Crystal, Symmetry, Case, Functional, Remark, Result, experimental value
MnFe2Pd9 intermetallic, P4/mmm, in the unit cell of MnFe2Ni9, LDA (VWN), -, net spin moment 1.0 Bohr magnetons per atom, -
ZrSSe, -, "sheet, strained +2% along both in-plane axes", PET-OMat-S (machine-learned potential), -, energy relative to the unstrained structure 7.699 meV atom⁻¹; mean normal membrane stress (tension positive) 1.474 N/m, -
Ni2PCl, P-4m2, +3% biaxial strain in the (001) plane, WC, -, mean atomic volume 15 A^3/atom, -
SnGe3Te4, C2/m, -1.2% uniaxial strain along [100], r²SCAN, -, length of lattice vector a 14.06 angstrom; unit-cell edge length b 4.311 angstrom; c-axis lattice parameter 7.479 angstrom; volumetric mass density 6.306 g/cm3; ⟨dNN⟩ 2.970 angstrom; shortest center-to-vertex distance in the Ge coordination polyhedron 2.930 angstrom, -
tetragonal hafnium dioxide, -, +2% equibiaxial strain in (110), r²SCAN, -, mean atomic volume 11 A^3/atom, unstrained HfO2 (P21/c): volume = 11.53 Å³/atom (diffraction)
low quartz (silicon dioxide), -, "(0001) in-plane biaxial strain of +1%, no out-of-plane cell relaxation", GGA-PBE, doubtful, harmonic average of the effective mass of holes over crystal directions 3.464 mₑ, -
indium aluminum gallium oxide In2AlGaO6, Cm, -0.8% equibiaxial strain in (001), HSE06@PBE, -, calculated minimum direct energy gap 3.452 eV, -
EuZn2CSe, P3m1, -2% biaxial strain in the (0001) plane, GGA-PBE, -, out-of-plane strain ε⊥ for the (0001) orientation 1.431 %, -
elemental selenium (Se), C2/m, pressurized to 3 GPa, GGA-PBEsol, "doubtful: the k-mesh, or the interpolation on it, may be too coarse", mean density of states in a window of roughly ±0.2 eV centred on EF 0.141 states/eV per atom, -
strontium aluminum tin oxide SrAl2SnO6, R32, -, SevenNet-l3i5 (machine-learned potential), -, formation energy from the elements -2.4 eV per atom, -
InAlN2, P3m1, +2% biaxial strain in the (11-20) plane, HSE06@PBE, -, calculated energy gap 1.8 eV, "Al0.5In0.5N (alloy, wurtzite, P63mc): optical gap = 2.56 eV (film, sputtered on sapphire, degenerate n-type 10^20-10^21 cm-3, Burstein-Moss shifted)"
α-elemental tin, Fd-3m, -, r²SCAN, -, mean atomic volume 35 A^3/atom, volume = 34.19 Å³/atom (diffraction)
tin lead silicide Sn2Pb3Si3, R3m, -, GGA-PBE, -, mean density of states in a window of roughly ±0.2 eV centred on EF 0.414 states/eV per atom, -
hafnium titanium nitride HfTiN, Cmmm, +3% equibiaxial strain in (001), GGA-PBEsol, -, length of lattice vector a 7.159 angstrom; unit-cell edge length b 7.713 angstrom; c-axis lattice parameter 3.079 angstrom; volumetric mass density 9.390 g/cm3; ⟨dNN⟩ 2.144 angstrom; shortest center-to-vertex distance in the Hf coordination polyhedron 2.216 angstrom, -
rock-salt ZnS, Fm-3m, -, r²SCAN, -, structural energy difference relative to the P3m1 form 313.8 meV atom⁻¹, -
LiCrAsI, P3m1, -, revPBE, -, frequency of the lowest Γ-point optical mode (negative values denote imaginary frequencies) 79.80 cm^-1, -
fcc ruthenium metal, -, -, AM05, -, elastic stiffness coefficient c44 273.5 GPa; Poisson's ratio (Hill) 0.254; longitudinal acoustic velocity (polycrystalline average) 7.013 km/s; shear sound speed (polycrystalline) 4.026 km/s; Debye temperature from elastic wave velocities 561.5 K, "Ru (P63/mmc): longitudinal speed of sound = 6.78 km/s (single crystal, 295 K), Debye temperature = 600 K (0 K); Ru (hcp, P63/mmc): Poisson's ratio = 0.25, transverse speed of sound = 3740 m/s, or 3.74 km/s"
lithium tantalum niobium oxide Li2TaNbO6, R-3, -, GGA-PBEsol, -, bulk elastic modulus 147 GPa, -
VMoSe3S, P3m1, in the unit cell of WMoSe3S, optB86b-vdW, -, Fermi-level density of states 0.245 states/eV per atom; spin polarization ratio near the Fermi energy -22.29 %; maximum spin magnetic moment on a single atom 0.812 μB, -
w-boron monoarsenide, -, -, GGA-PBE, -, static εr 10, -
tin carbide SnC7, P-43m, in the unit cell of GeC7, GGA-PBE, without LO-TO splitting, highest optical phonon frequency at Γ 1265 cm^-1, -
titanium molybdenum nitride TiMoN2, P-3m1, -, GGA-PBEsol, -, formation energy from the elements -1.2 eV per atom, -
aluminium niobate (AlNbO4), P-4m2, in the unit cell of GaNbO4, r²SCAN, -, calculated minimum direct energy gap 2.520 eV, -
yttrium indium gallium oxide Y2InGaO6, P-6m2, +3% equibiaxial strain in (0001), GGA-PBEsol, -, length of lattice vector a 3.698 angstrom; c-axis lattice parameter 11.40 angstrom; volumetric mass density 5.637 g/cm3; ⟨dNN⟩ 2.064 angstrom; shortest center-to-vertex distance in the Y coordination polyhedron 2.303 angstrom; first-shell Y bond distance (max.) 2.324 angstrom, -
delta2-molybdenum mononitride, -, under uniaxial strain of +3% in the [11-20] direction, GGA-PBE, -, calculated energy gap 0.0 eV, "unstrained MoN (P63mc): band gap = 0 eV (a metal, no gap)"
Hf2Ti3SiCN3, Imm2, -, GGA-PBE, -, formation energy from the elements -1.3 eV per atom, -
gallium(III) nitride (GaN), -, -, GGA-PBEsol, -, "one-third of the trace of the high-frequency dielectric tensor 5.701; n_avg (long-wavelength limit, mean over directions) 2.388; birefringence Δn (ne − no) 0.038", "electronic permittivity = 5.35 (wurtzite, high-frequency), refractive index = 2.4 (hexagonal)"
TaNbP4, Cm, +0.75% uniaxial strain along [100], PET-OMat-S (machine-learned potential), -, mean atomic volume 16 A^3/atom, -
AlPbO2, P63/mmc, -, GGA-PBE, -, volumetric mass density 5.615 g/cm3; ⟨dNN⟩ 1.927 angstrom; length of lattice vector a 3.872 angstrom; c-axis lattice parameter 12.13 angstrom; Al-site bond length averaged over the 2 nearest neighbours 1.703 angstrom, -
ordered Sc0.5Ga0.5N, P4/mmm, -, GGA-PBE, -, Hill-averaged shear modulus GH 130.2 GPa; aggregate Young's modulus Y (VRH) 317.9 GPa; elastic stiffness coefficient c11 396.7 GPa; elastic stiffness coefficient c12 53.00 GPa; elastic stiffness coefficient c13 125.6 GPa; elastic stiffness coefficient c33 305.9 GPa, -
La3Mn3Sn4 intermetallic, Fdd2, -, GGA-PBE, -, "calculated gap between occupied and unoccupied bands at the sampled k-points (may overestimate the band gap, reported as 0 below 0.1 eV) 0.00 eV", -
InBSb2, P-4m2, -, PET-OMAD-S (machine-learned potential), without LO-TO splitting, highest optical phonon frequency at Γ 490 cm^-1, -